DFT results

zinc-blende GaSb (F-43m), (110) surface, 17.3 Å film; DFT-PBE; electron affinity: 3.80 eV [measured: electron affinity = 4.06 eV (single crystal, (110) face, photoelectric threshold minus gap)]
tetragonal ordered Si₀.₅Ge₀.₅C (100) (P4̄m2, no. 115), hydrogen-terminated film, 4.7 Å thick; DFT (LDA); electron affinity: 2.43 eV
orthorhombic GeS (Pnma), sheet, 2 layers; PBE0@PBE; electron affinity: 2.88 eV [measured: GeS (Pnma): electron affinity = 4.11 eV (photoemission ionisation energy minus band gap)]
monoclinic ordered GeS₀.₅Se₀.₅ (P2₁/m, no. 11), sheet, thickness of 2 layers; HSE06@PBE; electron affinity: 3.34 eV
rhombohedral ordered InSe₀.₅S₀.₅ (R3m, no. 160), sheet, thickness of 2 layers; r2SCAN+rVV10 (remark: doubtful); electron affinity: 4.42 eV
trigonal ordered LiCl₀.₅Br₀.₅ (112̄0) (P3m1, no. 156), slab thickness = 8.0 Å; DFT-PBEsol; electron affinity: 1.94 eV
ZrO₂, (100) film, approx. thickness 8 Å, Se instead of the outermost O; HSE06@PBE; electron affinity: 3.90 eV
Ga4AlP2As3 (I-4m2), (100) surface, 7.9 Å film; DFT-PBEsol; electron affinity: 4.19 eV
tetragonal PtLi₂F₆ (001) (P4₂/mnm, no. 136), slab thickness = 13.7 Å; DFT (LDA); electron affinity: 4.54 eV
monoclinic ordered Zr₀.₅Ti₀.₅O₂ (010) (P2₁/m, no. 11), slab thickness = 3.8 Å; DFT-PBEsol; electron affinity: 3.54 eV
rhombohedral GaInO₃ (0001) (R3̄, no. 148), slab thickness = 14.1 Å; HSE06@PBE; electron affinity: 4.17 eV
zinc-blende BP (110) (F4̄3m, no. 216), slab thickness = 6.4 Å; DFT-HSE06; electron affinity: 4.91 eV